DFT results

r2SCANh run on Ta₆Sr₃Si₄O₂₆ [P6̄2m, no. 189] finished: average volume per atom = 13.4 A^3/atom; vs measured: volume 13.47 Å³/atom (diffraction)
r2SCAN run on tetrataenite (NiFe) finished: average volume per atom = 11.1 A^3/atom; vs measured: volume 11.49 Å³/atom (diffraction)
r2SCAN run on O3-ScNaO₂ finished: average volume per atom = 11.6 A^3/atom; vs measured: volume 11.77 Å³/atom (diffraction)
HSE06 run on Mg₂SrN₂ [P3̄m1, no. 164] finished: average volume per atom = 14.2 A^3/atom
r2SCAN run on V₂SrO₆ [C2/m, no. 12] finished: average volume per atom = 13.1 A^3/atom; vs measured: V2SrO6 (Pnma): volume 12.49 Å³/atom (diffraction)
r2SCAN run on BeNiP [F4̄3m, no. 216] finished: average volume per atom = 11.2 A^3/atom
r2SCAN run on Ba2TiMoO6 [Fm-3m] finished: average volume per atom = 13.0 A^3/atom
r2SCAN run on MoTc6Ge [P4/mmm] finished: average volume per atom = 14.5 A^3/atom
r2SCAN+rVV10 run on Mg₃SiB₂O₁₂C₂ [R3̄, no. 148] finished: average volume per atom = 8.6 A^3/atom
r2SCAN run on Mo₂Rb₂O₇ [P3̄m1, no. 164] finished: average volume per atom = 23.9 A^3/atom; vs measured: Mo2Rb2O7 (Ama2): volume 17.76 Å³/atom (293 K, diffraction)
r2SCANh run on anti-Ruddlesden-Popper Sr₄Sb₂O [I4/mmm, no. 139] finished: average volume per atom = 30.6 A^3/atom
r2SCANh run on Si₁₁As₄ [F4̄3m, no. 216] finished: average volume per atom = 20.9 A^3/atom
r2SCAN+rVV10 run on BiIn₂K₂Sb [P4/nmm, no. 129] finished: average volume per atom = 36.4 A^3/atom
r2SCAN+rVV10 run on HgS [C2/c, no. 15] finished: average volume per atom = 23.9 A^3/atom; vs measured: HgS (F-43m): volume 25.05 Å³/atom (diffraction)
r2SCAN+rVV10 run on Er2GaSi [Pmc21] finished: average volume per atom = 21.6 A^3/atom
r2SCAN+U run on ilmenite-type MnZnO₃ finished: average volume per atom = 9.8 A^3/atom
r2SCAN+rVV10 run on TaAuAg₂Te₄ [P4̄2m, no. 111] finished: average volume per atom = 31.3 A^3/atom
r2SCANh run on VCu₂CsTe₄ [Ama2, no. 40] finished: average volume per atom = 32.2 A^3/atom
r2SCAN run on Gd2W4O15 [P21/c] finished: average volume per atom = 16.3 A^3/atom
r2SCAN run on Ta₂Hf₂C₂AsP [R3m, no. 160] finished: average volume per atom = 14.5 A^3/atom
r2SCAN run on BiCu₃PdMg [R3m, no. 160] finished: average volume per atom = 15.8 A^3/atom
r2SCAN+U run on CuSiBO₄ [I4̄, no. 82] finished: average volume per atom = 10.0 A^3/atom
r2SCAN run on Ga₁₂ZnO₁₉ [R3̄, no. 148] finished: average volume per atom = 10.5 A^3/atom
r2SCAN run on K4Dy3BiSe8 [R-3m] finished: average volume per atom = 29.3 A^3/atom
r2SCAN+U run on Mn₂AgLaSr₃O₉ [P321, no. 150] finished: average volume per atom = 13.2 A^3/atom
r2SCAN run on Os₃MoB₄ [P6̄m2, no. 187] finished: average volume per atom = 10.4 A^3/atom
r2SCAN+U run on V₂O₅ [P2₁/c, no. 14] finished: average volume per atom = 13.4 A^3/atom; vs measured: V2O5 (Pmmn): volume 12.80 Å³/atom (292 K, diffraction)
r2SCAN run on NiLaSb₂ [P4/nmm, no. 129] finished: average volume per atom = 24.6 A^3/atom
r2SCAN+rVV10 run on Sb₄O₄BrF₃ [Pm, no. 6] finished: average volume per atom = 18.5 A^3/atom
r2SCAN run on Fe₄CrTa₃Sb₄ [P4̄3m, no. 215] finished: average volume per atom = 17.2 A^3/atom
r2SCAN+D4 run on Y₂C electride [R3̄m, no. 166] finished: average volume per atom = 23.0 A^3/atom; vs measured: volume 22.71 Å³/atom (diffraction)
HSE06 run on Mg₂GeTa₂O₉ [R3c, no. 161] finished: average volume per atom = 10.3 A^3/atom